* FeO (ferrous oxide) [No. 142]: r2SCAN+U ρ 5.79 g/cm³, E_hull (compound itself excluded from the hull) 12 meV atom⁻¹; vs experimental value: FeO (wüstite, Fm-3m): density 5.7 g/cm³
* Rb2SnO3 [Cmc21]: DFT-PBE net spin moment 0.00 μB/atom
* MnFeO2 [C2/m], gap: HSE06, wavelength: 589, thickness: 500: r2SCAN+U with independent particles and HSE06's gap high-frequency dielectric constant ε_∞ in the independent-particle approximation 4.66
* Ca₂VWO₆ [No. 14]: DFT-r2SCAN formation energy per atom -2.90 eV/atom
* In2Ga3P3S3 [Pmm2]: the RPA on the volume (on PBEsol's orbitals) equilibrium volume V_0 within the random phase approximation (RPA) 22.80 A^3/atom
* CuVO₂ [No. 166]: DFT-r2SCAN ρ 5.51 g/cm³, E_hull (compound itself excluded from the hull) 109 meV atom⁻¹, E_coh per atom 5.42 eV/atom
* MnTlAs [No. 129]: DFT-r2SCAN max. atomic moment 3.89 μB, magnetisation μ_0M 0.00 T, magnitude of the spin polarisation of the Fermi-level density of states 0.0 %, min(E_non-FM) − E_FM -362.1 meV per magnetic atom
* LiNbIrIn [No. 216]: DFT-r2SCAN incompressibility 167 GPa
* V₅W₅Ge₂C₈ [No. 160]: DFT-r2SCAN volume per atom 10.8 A^3/atom
* BaMg₂Pt [No. 63]: DFT-PBE ρ 5.85 g/cm³, E_hull (compound itself excluded from the hull) -39 meV atom⁻¹, E_coh per atom 3.19 eV/atom, density of states at the Fermi energy 0.57 per eV per atom
* TcGa₂Ge [No. 31]: DFT-r2SCAN formation energy per atom -0.23 eV/atom
* Li₂Sr₃Ni₅N₄ [No. 71]: DFT-r2SCAN volume per atom 16.4 A^3/atom
* Ca4IrO6 [R-3c]: DFT-HSE06 volume per atom 12.8 A^3/atom; vs experimental value: volume 12.59 Å³/atom (293 K, diffraction)
* Zn₃VSiN₅ [No. 4]: DFT-r2SCAN ρ 5.20 g/cm³, E_hull (compound itself excluded from the hull) 39 meV atom⁻¹, E_coh per atom 4.47 eV/atom
* RuSn [P213]: DFT-HSE06 theoretical VBM–CBM gap 0.41 eV
* beta-Li2ZrCl6 [C2/m]: DFT-r2SCAN volume per atom 23.8 A^3/atom